Simulation summary

When an Ag2AlCu(010) slab in Cm, monoclinic (5.9 Å thick) is calculated with DFT (LDA), the WF is 4.40 eV.

As measured, Au (fcc, Fm-3m) has a work function of 5 eV (UPS). When a hcp Au(0001) slab (7.3 Å thick) is calculated with DFT-PBEsol (remark: doubtful: the k-mesh, or the interpolation on it, may be too coarse), the WF is 5.33 eV.

We ran DFT-PBE on the (110) surface of Nb5CN4 in I4/m (19.7 Å film) and found that its WF is 3.27 eV.

When a Fe5Ni4Pt(110) slab in Pmmm, orthorhombic (4.2 Å thick) is calculated with DFT-r2SCAN, the WF is 4.75 eV.

We ran DFT-PBEsol on an AlAsInSb(11-20) slab in R3m, rhombohedral (7.8 Å thick) and found that its WF is 4.00 eV.

When a 2D sheet of GeS2Sn in Pmc21, orthorhombic (thickness of 5 layers) is calculated with DFT (LDA) (remark: doubtful), the WF is 3.37 eV.

Experiment gives Ru (P63/mmc) a work function of 5.52 eV ((001) face, macroscopic work function). When a face-centered cubic Ru(001) slab (21.0 Å thick) is calculated with DFT-PBE, the WF is 4.86 eV.

We ran DFT-PBEsol on the (110) surface of NbRu2Al in Fm-3m (6.6 Å film) and found that its WF is 4.62 eV.